Simulation summary

* Cu$_{4}$MgNd (F$\bar{4}$3m): r2SCAN meta-GGA phonon-limited resistivity at 300 K along the best direction in r2SCAN, with any correction for spin-orbit coupling 20.00 μΩ cm
* Ca$_{2}$O$_{6}$SbSc (P2$_{1}$/c), temperature: 300, mass of: Ca, mass: 87.6: Boltzmann equation in r2SCAN, with Ca's mass set to 87.6 mean lattice thermal conductivity at 300 K by the Boltzmann equation in r2SCAN, with one element's mass changed 5.62 W/(m K), lattice thermal conductivity in its best direction at 300 K by the Boltzmann equation in r2SCAN, with one element's mass changed 5.96 W/(m K), lattice thermal conductivity in its worst direction at 300 K by the Boltzmann equation in r2SCAN, with one element's mass changed 5.43 W/(m K), ratio of the best direction's lattice thermal conductivity to the worst's at 300 K by the Boltzmann equation in r2SCAN, with one element's mass changed 1.10, mean lattice thermal conductivity with one isotope of each element at 300 K by the Boltzmann equation in r2SCAN, with one element's mass changed 5.65 W/(m K), mean width of the phonons, as a share of their frequency, at 300 K by the Boltzmann equation in r2SCAN, with one element's mass changed 2.18 %
* MgIn2GeN4 (I-42m): HSE06 hybrid DFT complexity factor of the electrons in HSE06 1, electron mass in HSE06, in the lightest direction 0.17 mₑ, electron mass in HSE06, in the heaviest direction 0.19 mₑ, least vertical distance from the electrons' band to the next, near its edge, in HSE06 2.55 eV, assured complexity factor of the electrons in HSE06 1, assured density-of-states mass of the electrons in HSE06 0.17 mₑ
* O$_{9}$Ti$_{3}$V$_{2}$ (C2/c): Boltzmann equation in r2SCAN+U share of the lattice thermal conductivity that is tunnelling between modes at 300 K by the Boltzmann equation in r2SCAN+U 14.39 %, mean width of the phonons, as a share of their frequency, at 300 K by the Boltzmann equation in r2SCAN+U 2.44 %
* Ir$_{5}$Pt$_{4}$ (4 1 1) (I4/mmm): r2SCAN meta-GGA surface energy 2.25 J/m2
* PbS2 (P-3m1): strained cells' levels (r2SCAN, without spin-orbit coupling) electrons' deformation potential 1.9 eV
* larnite (calcium orthosilicate), temperature: 300: HSE06 hybrid DFT lattice thermal conductivity in its best direction at 300 K by the Boltzmann equation in HSE06 2.80 W/(m K), mean lattice thermal conductivity with one isotope of each element at 300 K by the Boltzmann equation in HSE06 2.43 W/(m K), share of the heat-carrying phonons' scattering that is by four-phonon collisions at 300 K by the Boltzmann equation in HSE06 14.3 %, free path beyond which half of the heat is carried at 300 K by the Boltzmann equation in HSE06 9.5 nm, lattice thermal conductivity along a at 300 K by the Boltzmann equation in HSE06 2.20 W/(m K), lattice thermal conductivity along b at 300 K by the Boltzmann equation in HSE06 2.80 W/(m K)
* Ga$_{2}$P$_{4}$Sr$_{3}$ (C2/c): r2SCAN+U net moment 0.00 μB/atom
* Cd$_{3}$LaRh (Pnma): r2SCAN meta-GGA net moment 0.00 μB/atom
* GaN$_{4}$Nb$_{3}$ (Pm$\bar{3}$m): DFT (PBEsol) density 7.98 g/cm³, energy above competing phases 375 meV/atom, states at Fermi level 0.58 per eV per atom
* X2 phase yttrium oxyorthosilicate: a photodiode's simulation (drift-diffusion, with HSE06's gap and AMSET on r2SCAN's bands) (remark: for evenly absorbed light, since the calculation absorbs none) photodiode bandwidth 1.08 GHz, saturation current density 506.3 A/cm²
* zinc-blende aluminum monophosphide (F$\bar{4}$3m): GW (G0W0@r2SCAN) calculated band gap 2.65 eV; vs expt.: band gap = 2.42 eV (zincblende, 300 K, indirect)
* C$_{3}$Nb$_{2}$Zr (Immm): phonons alone in r2SCAN, at 300 K mean free path of electrons at 300 K in r2SCAN, with any correction for spin-orbit coupling 4.3 nm, phonon-limited resistivity at 300 K 24.77 μΩ cm
* F$_{6}$MgMn (R$\bar{3}$): r2SCAN+rVV10 (remark: the magnetic order is undecided) largest atomic moment 2.42 μB, magnetisation 0.39 T, lead of parallel spins over the best other order 0.0 meV per magnetic atom
* calcium squarate (I4$_{1}$/amd): r2SCAN meta-GGA bulk modulus 68 GPa
* As$_{3}$GeRh$_{4}$ (Pm): r2SCAN meta-GGA spread of the superconducting gap over the Fermi surface in r2SCAN 70 %, coherence length without defects in r2SCAN 185 nm, London penetration depth without defects in r2SCAN 81 nm, product of λ and the phonons' mean square energy 174 meV², logarithmic mean energy of the phonons that couple in r2SCAN 15.4 meV
* stannite-type CdCu$_{2}$GeTe$_{4}$: r2SCAN+rVV10 volume 28.2 Å³/atom
* LiNbO3-type zinc metatitanate (R3c): a fit to the RPA's screening (on r2SCAN's bands) inverse range of the screening 1.47 Å⁻¹
* ordered Mg$_{0.8}$Cd$_{0.2}$Se (P3m1): Meep, on r2SCAN+rVV10 with the gap of HSE06 efficiency of a flat lens's zone at 633 nm 40.8 %
* MoSn$_{2}$ (P6$_{2}$22): r2SCAN meta-GGA volume 20.8 Å³/atom
* GeO$_{6}$Te$_{2}$ (P2$_{1}$/c): HSE06 with spin-orbit coupling excess of the least direct gap over the band gap by HSE06 with spin-orbit coupling 0.08 eV, narrowing of HSE06's band gap by spin-orbit coupling 0.08 eV
* Ca3Mg5Si8O24 (P1), (001) surface: r2SCAN meta-GGA surface energy 1.08 J/m2
* Ga$_{2}$Mg$_{4}$Nd (Cmmm): r2SCAN meta-GGA density 4.06 g/cm³, energy above competing phases 10 meV/atom, states at Fermi level 0.40 per eV per atom
* rock-salt lead monotelluride: r2SCAN+rVV10 bulk modulus 45 GPa; vs expt.: bulk modulus = 45.6 GPa (rock salt, 0 K, ultrasonic wave velocity in single crystal)
* Sr3Nb6O11 (P-3m1): r2SCAN+rVV10 shear modulus 50 GPa, Young's modulus 136 GPa
* LaSnO (P4/nmm), (113) surface: r2SCAN+rVV10 work function 2.89 eV
* NbO$_{8}$Se$_{2}$Y (P2$_{1}$/c): HSE06 hybrid DFT calculated band gap 5.18 eV
* Mg$_{3}$MnS$_{4}$ (P$\bar{4}$3m): r2SCAN meta-GGA largest longitudinal piezoelectric strain coefficient 5.2 pC/N, largest longitudinal piezoelectric stress coefficient 0.32 C/m², largest transverse coefficient e31,f of a clamped film 0.28 C/m², hydrostatic piezoelectric coefficient 0.0 pC/N, largest piezoelectric shear coefficient 9.0 pC/N
* BeCdS$_{2}$ (Pna2$_{1}$): strained cells' levels (r2SCAN, without spin-orbit coupling) holes' deformation potential 1.6 eV
* Li3Nb3TeO12 (P1): r2SCAN meta-GGA electronic permittivity 4.83, lowest optical vibration at Γ 93 cm⁻¹, highest vibration at Γ, with the longitudinal shift 914 cm⁻¹, lowest polar vibration 102 cm⁻¹, static birefringence 1.06
* O$_{11}$Rb$_{2}$Sb$_{4}$ (4 0 $\bar{1}$) (C2/m): r2SCAN meta-GGA surface energy 0.92 J/m2
* ErLiO$_{2}$ (1 0 $\bar{1}$) (P2$_{1}$/c): r2SCAN meta-GGA (remark: 4f levels left out) ionization energy 5.25 eV